PBEsol gives Ag substituting for Pt (next to 12 Pt) in Pt7Au in Fm-3m (1 in 28) a lattice constant a of 7.880 Å, a mean distance from the doped site to its 12 nearest neighbours of 2.795 Å and a change in volume per atom of 0.273 %. PBE gives β-Sn in I41/amd a lattice constant a of 5.914 Å, a lattice constant c of 3.220 Å, a density of 7.001 g/cm³, a mean distance to the nearest neighbour of 3.065 Å and a shortest distance between two atoms of 3.065 Å. Measurements on Sn (I41/amd) find a = 5.83, c = 3.18 Å (β) and a density of 7.28 g/cm³ (white tin, 293 K). PBEsol predicts that Pt substituting for Fe in TiFe in Pm-3m (1 in 16) has a lattice constant a of 2.928 Å, a mean distance from the doped site to its 8 nearest neighbours of 2.611 Å and a change in volume per atom of 1.596 %. r2SCAN gives LiZn₃ in P6₃/mmc, no. 194 a lattice constant a of 5.436 Å and a lattice constant c of 4.311 Å. PBEsol predicts that D022 Ni₃V has a lattice constant a of 3.480 Å, a lattice constant c of 7.110 Å, a density of 8.758 g/cm³, a mean distance to the nearest neighbour of 2.460 Å and a shortest distance between two atoms of 2.460 Å. Experiment gives it a = 3.543, c = 7.221 Å. PBE predicts that As₂Ga₃P in Imm2, no. 44 has a lattice constant a of 4.006 Å, a lattice constant b of 12.02 Å, a lattice constant c of 5.663 Å, a density of 4.751 g/cm³, a mean distance to the nearest neighbour of 2.421 Å and a shortest distance between two atoms of 2.388 Å. PBE predicts that ordered Hf₀.₅Zr₀.₅O₂ in C2/m, no. 12 has a lattice constant a of 11.44 Å, a lattice constant b of 4.025 Å, a lattice constant c of 8.050 Å, a density of 6.391 g/cm³, a mean distance to the nearest neighbour of 2.077 Å and a β of the conventional cell of 110.6 °. r2SCAN gives a Ti dopant on a Sc site (Ti_Sc) (site 3 of 4) in InN₆Sc₄Y in Cm, no. 8 (site fraction 1/8) a lattice constant a of 16.75 Å, a lattice constant b of 3.234 Å, a lattice constant c of 5.613 Å, a mean distance from the doped site to its 6 nearest neighbours of 2.197 Å and a change in volume per atom of -1.560 %. PBEsol gives Zn substituting for In in CuPt-ordered InGaAs2 in R3m (under -1% of biaxial strain in the (0001) plane ({111} on the underlying cubic axes), 25% Zn) a lattice constant a of 4.118 Å, a lattice constant c of 20.16 Å, a mean distance from the doped site to its 4 nearest neighbours of 2.438 Å and a change in volume per atom of -1.784 %. PBE gives HfO₄Si in F4̄3m, no. 216 a lattice constant a of 8.245 Å. PBE predicts that SnSiGe2 in Cm has a lattice constant a of 7.233 Å, a lattice constant b of 4.174 Å, a lattice constant c of 7.256 Å, a density of 4.694 g/cm³, a mean distance to the nearest neighbour of 2.490 Å and a mean distance from Si to its 4 nearest neighbours of 2.493 Å. PBE+D3(BJ) gives ordered In₀.₇₅Ga₀.₂₅Te₀.₅Se₀.₅ in P3m1, no. 156 a lattice constant a of 4.117 Å and a lattice constant c of 16.75 Å. PBEsol predicts that ordered Ge₀.₃₁₂₅Si₀.₆₈₇₅ in Pm, no. 6 has a lattice constant a of 6.745 Å, a lattice constant b of 3.903 Å and a lattice constant c of 12.92 Å. r2SCAN gives Al₂O₃ in R3m, no. 160 a lattice constant a of 3.002 Å and a lattice constant c of 17.32 Å. r2SCAN predicts that ordered Mg₀.₅Cd₀.₅S in P3m1, no. 156 has a lattice constant a of 4.093 Å and a lattice constant c of 6.627 Å. r2SCAN gives Br substituting for Cl in Na3OCl in Pm-3m (1 in 8) a lattice constant a of 4.475 Å, a mean distance from the doped site to its 12 nearest neighbours of 3.186 Å and a change in volume per atom of 0.593 %.